Simulation summary

Within PBEsol, EuBi3 (P4/mmm) (on the lattice of EuSn3) is found to have a D(E) averaged from about 0.4 eV below to about 0.4 eV above E_F of 0.883 states/eV per atom and a highest spin magnetic moment among all atomic sites of 6.740 Bohr magnetons.
Within rev-vdW-DF2, MoSn₂S₆ (R3̄, #148) is found to have a cell parameter a of 6.396 Å, a c-axis length of 16.46 Å, a ρ of 4.491 g/cc and an average nearest-neighbor distance ⟨d_NN⟩ of 2.466 Å.
Within PBE, a sheet of SbNbSe4 (+1.5% biaxial strain in its plane) is found to have an average nearest-neighbor distance ⟨d_NN⟩ of 2.646 Å, a z_max − z_min of the atomic positions of 3.082 Å, a shortest bond length from Nb to its first coordination sphere of 2.590 Å and a first-shell Nb bond distance (max.) of 2.649 Å.
Within PET-OMat-S (machine-learned potential), MgZnSSe (P4/mmm, #123) is found to have an atomic volume of 19 Å³ per atom.
Within PBEsol, AuScSn₂O₆ (Pmm2, #25) (at 5 GPa) is found to have a cell parameter a of 3.942 Å, a cell length b of 8.228 Å, a c-axis length of 3.952 Å, a ρ of 7.453 g/cc, an average nearest-neighbor distance ⟨d_NN⟩ of 2.026 Å and a shortest bond length from Au to its first coordination sphere of 2.111 Å.
Within PBEsol, PbTi₂SnO₆ (Fm3̄m, #225) is found to have a lowest zone-center optical phonon frequency (negative if imaginary) of -169.1 1/cm.
In2Cu (I4/mcm) (at 20 GPa) was studied in SCAN (remark: doubtful: it includes the strain energy of another functional's geometry), where its enthalpy relative to the Fm3̄m phase equals -62.53 meV atom⁻¹.
RhCu₂ (I4/mmm, #139) was studied in rSCAN, where its D(E) averaged from about 0.2 eV below to about 0.2 eV above E_F equals 0.810 states/eV per atom, its ⟨v_F⟩ equals 4.067 10⁵ m/s and its spin polarization near the Fermi level equals -40.06 %.
Within PBEsol, B₆Al₂P₇As (P3m1, #156) is found to have a formation energy of -0.2 eV per atom.
ReFe₃Ge₈ (C222, #21) was studied in LDA, where its atomic volume equals 14 Å³ per atom.
aluminum diboride (P6/mmm, #191) ((101̄0)-plane biaxial strain: +2.25%) was studied in PBEsol, where its atomic volume equals 9 Å³ per atom.
Within PBEsol, a two-dimensional (2D) nanosheet of IrRuCl₆ (uniaxial strain of +2% parallel to the shortest primitive vector, no Poisson relaxation) is found to have a magnetic moment per atom of 0.1 μB per atom.
Within SevenNet-l3i5 (machine-learned potential), rutile vanadium dioxide (P4₂/mnm, #136) (remark: doubtful: it relaxed to a cell whose proportions differ from the given one's by over 8%) is found to have an atomic volume of 10 Å³ per atom. In the lab, VO2 (P42/mnm) shows a volume of 9.77 Å³/atom (diffraction).
Mg₅S₄Se (R3m, #160) was studied in MACE-MPA-0 (machine-learned potential), where its bulk modulus K equals 53 GPa.
Within MS2, In₄Ga₃P₇ (R3m, #160) (remark: doubtful: it includes the strain energy of another functional's geometry) is found to have a formation energy of -0.3 eV per atom.
HZO (P4̄m2, #115) (+0.8% axial strain in the [110] direction) was studied in PBE, where its avg. transverse strain ε_T equals -0.157 %.
AuPdSn2 (P-31m) (on the lattice of AuCuSn2) was studied in PBEsol, where its computed band-gap energy equals 0.0 eV.
Within PBE+D3(BJ), Au₂WS₄ (P4̄2m, #111) (-1.5% axial strain in the [110] direction) (remark: without LO-TO splitting) is found to have a highest optical phonon frequency at Γ of 424 1/cm.
HfSn₃S₈ (P4̄m2, #115) (at 1.5 GPa) was studied in PBE+D3(BJ), where its atomic volume equals 22 Å³ per atom.
Within SevenNet-l3i5+D3(BJ) (machine-learned potential), hafnium orthosilicate (F4̄3m, #216) is found to have a formation energy of -3.0 eV per atom. In the lab, HfSiO4 (hafnon (zircon structure), I41/amd) shows a formation enthalpy of -2050.6 kJ/mol (298 K, drop solution calorimetry).
LaCrGe₃ (P6₃/mmc, #194) was studied in PET-OMat-S (machine-learned potential), where its formation energy equals -0.4 eV per atom.
Within r2SCAN, K₂BiAsSnS₆ (P3, #143) ((0001) biaxial strain, ε_∥ = +3%, ε_⊥ = 0) is found to have a directionally averaged hole effective mass (harmonic mean) of 1.227 m₀, an energy difference ΔE with respect to the unstrained lattice of 13.82 meV atom⁻¹ and an average in-plane stress (tensile positive) of 2.639 GPa.
Within r2SCAN, Ge₅Si₃ (Pmm2, #25) (-0.75% axial strain in the [100] direction) is found to have a first-shell Ge bond distance (max.) of 2.450 Å and an avg. transverse strain ε_T of 0.143 %.
HfZr₂TiSi₈ (Amm2, #38) was studied in PBEsol, where its atomic volume equals 16 Å³ per atom.